Computed values

formula & symmetry & case & theory & formation energy from the elements [eV/atom] & experiment \\
\hline
ScICl$_{4}$ & C2/m, No. 12 & - & r²SCAN+rVV10 & -1.70 & - \\
Sr$_{19}$V$_{12}$O$_{49}$ & P3, No. 143 & - & r²SCAN & -3.08 & - \\
SrCd$_{2}$Sb$_{2}$ & P$\bar{3}$m1, No. 164 & - & r²SCAN+rVV10 & -0.64 & - \\
Sr$_{2}$Pb$_{2}$Ti$_{3}$O$_{10}$ & Imm2, No. 44 & - & rev-vdW-DF2 & -2.83 & - \\
Sc$_{3}$Ru$_{3}$GeAs$_{2}$ & P$\bar{6}$2m, No. 189 & - & r²SCAN & -1.05 & - \\
Y$_{4}$Rh$_{9}$Ge$_{5}$ & R$\bar{3}$m, No. 166 & - & r²SCAN & -0.91 & - \\
MgRuRhSb & P4/nmm, No. 129 & - & r²SCAN+rVV10 & -0.43 & - \\
IrGe & Pnma, No. 62 & - & r²SCAN & -0.34 & formation enthalpy -66.21 kJ/mol (direct synthesis calorimetry) \\
Pd$_{3}$Pb & I4/mmm, No. 139 & - & r²SCAN & -0.28 & Pd3Pb (Pm-3m): formation enthalpy -118 kJ/mol (give or take 0.032, by direct synthesis calorimetry) \\
WOI4 & I4/m & - & r²SCAN+D4 & -0.65 & - \\
CaRhH$_{2}$ & P4/mmm, No. 123 & - & r²SCAN & -0.62 & - \\
ReTcZn & P$\bar{3}$m1, No. 164 & no spin & r²SCAN & -0.03 & - \\
AcSbTe & Cmce, No. 64 & - & rev-vdW-DF2 & -1.29 & - \\
VCr$_{2}$C$_{2}$ & Cmcm, No. 63 & - & r²SCAN & -0.17 & - \\
double perovskite Ba2YBiO6 & Fm-3m & - & HSE06 & -2.46 & - \\
Ca$_{3}$Tl$_{5}$ & Cmcm, No. 63 & - & r²SCAN+rVV10 & -0.42 & - \\
Ba$_{2}$Mn$_{2}$AuP$_{3}$ & P3m1, No. 156 & - & r²SCAN+rVV10 & -0.96 & - \\
NaCu3Te2 & C2/m & - & r²SCAN & -0.32 & - \\
Sr$_{3}$GeN & Pnma, No. 62 & - & r²SCAN & -0.68 & - \\
Li$_{2}$ThIn & Fm$\bar{3}$m, No. 225 & - & r²SCAN & -0.18 & - \\
RbLiO & Pnma, No. 62 & - & r²SCAN+U & -1.57 & - \\
PbFCl-type CaIF & - & - & r²SCAN+rVV10 & -3.09 & - \\
YAl$_{3}$O$_{6}$ & C2/m, No. 12 & - & r²SCAN & -3.40 & - \\
OsIrB$_{2}$ & P$\bar{6}$m2, No. 187 & - & r²SCAN & -0.23 & - \\
BaCuAs & P6$_{3}$/mmc, No. 194 & - & HSE06 & -0.91 & - \\
ScTi$_{2}$B$_{4}$C & R$\bar{3}$m, No. 166 & - & PBEsol & -0.99 & - \\
TiNbAl & P63/mmc & - & r²SCAN & -0.38 & - \\
Pt$_{3}$CdGa$_{2}$ & P4/mmm, No. 123 & - & r²SCAN & -0.51 & - \\
Bi$_{2}$SnSe$_{4}$ & R$\bar{3}$m, No. 166 & - & r²SCAN+rVV10 & -0.44 & - \\
BiCd$_{4}$O(BO$_{3}$)$_{3}$ & Cm, No. 8 & - & HSE06 & -1.73 & - \\
cubic antiperovskite Ca$_{3}$SbN & - & - & r²SCAN & -1.30 & - \\
Cd$_{3}$Se$_{2}$Br$_{2}$ & P$\bar{4}$m2, No. 115 & - & r²SCAN+rVV10 & -0.82 & - \\